When ScGaSi₂O₇ (C2) is calculated with PBE, the calculated band gap is 4.17 eV.
We ran PET-MAD-S 1.6 (machine-learned potential) on CoNi₄Cu₅ (P-6m2) (-2.25% biaxial strain in the (0001) plane) and found that its strain energy is 15.30 meV atom⁻¹ and its average of the two in-plane principal stresses (tension taken as positive) is -10.66 GPa.
When LiAlNb2O6 (Pmm2) (at 6 GPa) is calculated with PBEsol, the cell volume per atom is 10.8 Å^3/atom.
We ran PBE on orthorhombic GdScO₃ (-1.5% biaxial strain in the (001) plane, other dimensions held) and found that its magnetization M is 1.40 μB/atom.
We ran PBEsol on GaAlSb₂ (Pmc2₁) and found that its electron effective mass is 0.03 m_e.
When RuSi (P2₁3) (on the lattice of CoSi) is calculated with PBE, the arithmetic mean of the Voigt and Reuss shear moduli is 193.2 GPa, the Young's modulus (Voigt–Reuss–Hill average) is 515.9 GPa, the elastic tensor component C11 is 764.3 GPa, the elastic tensor component C12 is 401.1 GPa and the elastic tensor component C44 is 201.3 GPa.
When Pb₂TiSnO₆ (Pmm2) (-1% biaxial strain in the (100) plane) is calculated with PBEsol, the calculated minimum direct energy gap is 2.210 eV.
We ran PBE on CaMg2Bi2 (P-3m1) and found that its direction-averaged hole mass mh (harmonic mean) is 0.082 m_e. When it is measured, the hole mass is 0.46 m_e (single crystal, density-of-states mass from room-temperature Seebeck and Hall data).
We ran PBE on zinc-blende InP (+2% biaxial strain in the (001) plane) and found that its calculated minimum direct energy gap is 0.463 eV. Measurements on unstrained InP (F-43m) find a band gap of 1.35 eV (300 K).
We ran r2SCAN on HfTi₄Cr₂N₇ (R3m) and found that its magnetization M is 0.33 μB/atom.
When CdZn5O6 (Cm) (-3% biaxial strain in the (010) plane) is calculated with PBE (remark: doubtful), the strain energy is 11.75 meV atom⁻¹.
We ran r2SCAN on RuCo₂NiSi₈ (Pmmm) (+0.75% biaxial strain in the (001) plane) and found that its electronic density of states near the Fermi level (within about 0.4 eV) is 0.319 states/eV per atom and its average of the two in-plane principal stresses (tension taken as positive) is 1.806 GPa.
When BaSrHf₂O₆ (P4/mmm) (+2% uniaxial strain along [110]) is calculated with PBE, the strain energy is 4.051 meV atom⁻¹ and the stress along the uniaxial loading direction (positive for tension) is 4.582 GPa.
When Ga3P2As (Imm2) is calculated with PBE, the lattice parameter a is 3.948 Å, the cell parameter along the b axis is 11.85 Å, the c is 5.586 Å, the ρ is 4.398 g/cc and the mean nearest-neighbour distance is 2.399 Å.
When RbLiBi₂O₄ (C2) is calculated with PBE, the E_form is -1.36 eV atom⁻¹.
When SnSiSe4 (C2) (-4.5% biaxial strain in the (010) plane) is calculated with PBEsol (remark: doubtful), the direction-averaged hole mass mh (harmonic mean) is 0.673 m_e.
We ran PBE0@PBE on HgF₂ (Fm-3m) (at 5 GPa) and found that its calculated minimum direct energy gap is 3.732 eV.
When Pb₂ZrRuO₆ (P4/mmm) is calculated with PBEsol, the electronic density of states near the Fermi level (within about 0.2 eV) is 0.350 states/eV per atom and the spin polarization near EF is -3.81 %.
When Al₄AsP₃ (P-43m) is calculated with r2SCAN, the electron effective mass is 0.30 m_e.
We ran MACE-MPA-0 (machine-learned potential) on Nb2ZrTiO8 (Pmm2) (remark: without LO-TO splitting) and found that its highest phonon wavenumber at q = 0 (without LO–TO splitting) is 608 cm-1.
When HfTiO₄ (P-4m2) (on the lattice of HfZrO4) is calculated with PBEsol (remark: without LO-TO splitting), the highest phonon wavenumber at q = 0 (without LO–TO splitting) is 626 cm-1.
When InBN2 (Cm) is calculated with TPSS, the calculated band gap is 0.00 eV.
We ran PBEsol on AuZnGa (F-43m) and found that its cell volume per atom is 18.2 Å^3/atom.
We ran optB88-vdW on Cd₅SeTe₄ (R3m) and found that its direction-averaged hole mass mh (harmonic mean) is 0.130 m_e.
We ran r2SCAN on Sc3GaH12 (R-3m) and found that its bulk elastic modulus is 28 GPa.
When Fe₂PtNi (P3m1) is calculated with PET-OMat-S (machine-learned potential), the lowest zone-center optical phonon frequency (negative if imaginary) is -67.46 cm-1.
We ran r2SCAN on CuInSnO₄ (Pmc2₁) (remark: doubtful) and found that its electronic density of states near the Fermi level (within about 0.4 eV) is 0.107 states/eV per atom.
When SiGe (R-3m) (+0.75% biaxial strain in the (0001) plane) is calculated with LAK, the electron effective mass is 0.29 m_e.
We ran GFN1-xTB (tight binding) on InGaN₂ (Cm) (-2.25% biaxial strain in the (010) plane) and found that its cell volume per atom is 14.5 Å^3/atom.
We ran PET-OMat-S (machine-learned potential) on OsBC (P6₃mc) (remark: without LO-TO splitting) and found that its highest phonon wavenumber at q = 0 (without LO–TO splitting) is 842 cm-1.
We ran PBE on Al₂InGaO₆ (P-3m1) (+1.6% biaxial strain in the (0001) plane) and found that its cell volume per atom is 10.8 Å^3/atom.
When Sc₃YIn₂Ga₃P₉ (P31m) is calculated with PBEsol, the cell volume per atom is 18.7 Å^3/atom.